First-principles data

[GGA-PBEsol] orthorhombic WRu2Co [Pmm2], on the lattice of NbRu2Co: theoretical band gap = 0.00 eV
[HSE] orthorhombic AgCuAuSn [Pmmm]: theoretical band gap = 0.00 eV
[N12-SX] triclinic C40H60N2O6 [P-1], at 1 GPa: theoretical band gap = 1.72 eV [experiment: C40H60N2O6 (P-1): optical gap 1.91 eV (film, optical absorption)]
[HSE] tetragonal Y2Pt2In [P4/mbm], +3% biaxial strain in the (001) plane, other dimensions held: theoretical band gap = 0.00 eV
[HSE] tetragonal MgNa2SnSe4 [I-4] (remark: doubtful: it relaxed to a cell whose proportions differ from the given one's by over 8%): theoretical band gap = 2.77 eV
[HSE] trigonal AgAuNiBi [P3m1]: theoretical band gap = 0.00 eV
[DFT-LDA] GeBr3 [R-3]: theoretical band gap = 2.58 eV
[r²SCAN] rhombohedral Mn2S3 [R-3c], at 1.5 GPa: theoretical band gap = 0.00 eV
[LC-ωPBE] rhombohedral Sc2Al3BN6 [R3], +2% biaxial strain in the (0001) plane: theoretical band gap = 9.42 eV
[WC] tetragonal FePt6Ni [P4/mmm]: theoretical band gap = 0.00 eV
[rVV10] tetragonal BaMn2Ge2 [I4/mmm], spins alternating (001) planes: theoretical band gap = 0.00 eV
[LAK] trigonal Ga5AlN3As3 [P3m1], +2.4% biaxial strain in the (0001) plane: theoretical band gap = 0.00 eV